We ran GGA-PBEsol on hexagonal close-packed Ba (initially HCP) and found that its incompressibility is 9 GPa. In experiments on Ba (Im-3m), the bulk modulus is 9.3 GPa (quoted experiment).